HBO2 (P21/c): theory against experiment

### Volume
| source | value | notes |
|---|---|---|
| r²SCAN+rVV10 | 8.4 Å³/atom | calculated |
| r2SCAN meta-GGA | 8.87 Å³/atom | calculated |
| lab | 8.79 Å³/atom | 183 K, diffraction |